Calculated properties

Within vdW-DF2, cubic ScN is found to have a cell length a of 4.576 Å. Experimentally, ScN (Fm-3m) has a = 4.51 Å (rock-salt).
Within LAK, Eu1 Ge1 Li2 S4 in I-42m, #121 is found to have a cell length a of 6.550 Å and a c-axis length of 7.909 Å. When it is measured, a = 6.545, c = 7.696 Å (tetragonal, 173 K).
Within HSEsol, hexagonal P4O10 in R3c, #161 is found to have a theoretical direct band gap of 8.06 eV.
B2 YIr was studied in r²SCAN+rVV10 (remark: in its own antiferromagnetic order), where its net magnetic moment μ equals 0.0 μB/atom.
NiNb2O6 in Pbcn was studied in PBE0, where its theoretical direct band gap equals 5.34 eV. Experimentally, it has a band gap of 2.2 eV (columbite-type orthorhombic).
Within RPBE, carlinite (Tl2S) is found to have a V/N of 48 Å³/atom. In experiments on it, the volume is 28.91 Å³/atom (diffraction).
Ba1 In2 La2 S7 in Pbam, #55 was studied in HSE06, where its theoretical direct band gap equals 2.27 eV.
Within RPBE, Cu4O3 in I41/amd is found to have a theoretical direct band gap of 0.29 eV. Experimentally, Cu4O3 (paramelaconite, I41/amd) has a smallest direct gap of 1.37 eV (film, 300 K, UV-Vis-NIR transmission and reflectance).
Cu2 O5 S2 Sc2 Sr3 in I4/mmm, #139 was studied in vdW-DF-cx, where its V/N equals 15 Å³/atom. Experimentally, it has a volume of 15.42 Å³/atom (diffraction).
Cu2 In1 Mn1 in Fm-3m, #225 was studied in BEEF-vdW, where its cell length a equals 6.280 Å. In experiments on Cu2 In1 Mn1 (Fm-3m), a = 6.18 Å (L2_1).
Within r2SCAN, gadolinium orthoferrite (GdFeO3) is found to have a cohesive energy (Ec) of 6.19 eV/atom.
Within PBEsol, Nd1 O3 Sc1 in Pnma, #62 is found to have a G (polycrystalline average) of 85.3 GPa, an isotropic Young's modulus of 220 GPa, a ν_iso of 0.288, a stiffness matrix element C11 of 285 GPa, a stiffness matrix element C12 of 116 GPa and a stiffness matrix element C13 of 133 GPa.
Within HSEsol, B2 HfCo is found to have an enthalpy of formation of -0.5 eV/atom. In experiments on it, the formation enthalpy is -85.7 kJ/mol (by direct synthesis calorimetry).
Within vdW-DF3-opt2, brucite (Mg(OH)2) is found to have a V/N of 8 Å³/atom. Experiment gives it a volume of 8.20 Å³/atom (diffraction).
Within PBEsol, La1 Ni1 in Cmcm, #63 is found to have a cell length a of 3.788 Å, a unit-cell edge length b of 10.661 Å and a c-axis length of 4.296 Å. As measured, it has a = 3.907, b = 10.81, c = 4.396 Å (on the paper's own axes).
Within optB88-vdW, half-Heusler NbFeSb is found to have a cell length a of 5.956 Å. As measured, it has a = 5.953 Å (polycrystal, X-ray diffraction).
Within PBEsol, B1 CdO (remark: the same as without the splitting, since it is a metal in PBEsol) is found to have a highest Γ-point phonon frequency including LO-TO splitting of 253 cm-1. Experimentally, it has a zone-centre LO phonon of 65.5 meV.
Within G0W0 from PBE, ZnSc2S4 in Fd-3m (on the r2SCAN structure) is found to have a theoretical direct band gap of 1.89 eV. In the lab, it shows a band gap of 2.07 eV (powder, diffuse reflectance).
TlTiO(PO4) in Pna21 was studied in r2SCAN, where its high-frequency dielectric constant ε∞ equals 4.22.
Within PBE+D3, BiTeI in P3m1 is found to have a V/N of 37 Å³/atom.
Heusler Rh2MnSn in Fm-3m, #225 was studied in r2SCAN, where its enthalpy of formation equals -0.6 eV/atom.
Cs1 Hg1 Se3 Y1 in Cmcm, #63 was studied in HSE06+D3, where its V/N equals 30 Å³/atom. Experiment gives it a volume of 30.65 Å³/atom (153 K, diffraction).
Within revTPSS, α-Na2B4O7 in P-1, #2 is found to have a theoretical band-gap energy of 5.0 eV.
B1 PbSe was studied in vdW-DF2 (remark: negative for an imaginary frequency, so the structure is unstable in this method; without LO-TO splitting), where its maximum zone-center phonon frequency (no LO-TO splitting) equals -23 cm-1. In the lab, it shows a zone-centre TO phonon of 44 cm⁻¹ (300 K).
NiAs-type PtSn was studied in PBEsol, where its cell length a equals 4.124 Å and its c-axis length equals 5.439 Å. In experiments on PtSn (P63/mmc), a = 4.1, c = 5.43 Å (NiAs type, composition may deviate from nominal).
cubic Mg2Ge was studied in r²SCANh, where its stiffness matrix element C33 equals 127 GPa, its stiffness matrix element C44 equals 49.9 GPa and its stiffness matrix element C66 equals 49.9 GPa. When it is measured, the C44 is 46.5 GPa.
Within PBEsol, fluorite-type SrCl2 is found to have a high-frequency dielectric constant ε∞ of 3.02. As measured, SrCl2 (Fm-3m) has an electronic permittivity of 2.72 (fluorite, low temperature).
Within revPBE, CdGeP2 chalcopyrite is found to have a cell length a of 5.849 Å and a c-axis length of 11.039 Å. When CdGeP2 (I-42d) is measured, a = 5.74 Å.
Within revPBE+D3, orthorhombic CaZrO3 in Pnma is found to have a compression modulus of 153 GPa. Experiment gives it a bulk modulus of 154 GPa (high-pressure diffraction).
Within optB88-vdW, Co1 F3 Rb1 in Pm-3m, #221 (remark: in its own antiferromagnetic order) is found to have a net magnetic moment μ of 0.0 μB/atom.
Within r²SCANh, gurimite (Ba3V2O8) (remark: without LO-TO splitting) is found to have a maximum zone-center phonon frequency (no LO-TO splitting) of 890 cm-1.
FeGe2 in I4/mcm was studied in vdW-DF2, where its spin magnetic moment of Fe equals 1.79 μ_B. Experiment gives FeGe2 (I4/mcm) an ordered moment of 1.2 μB (for Fe).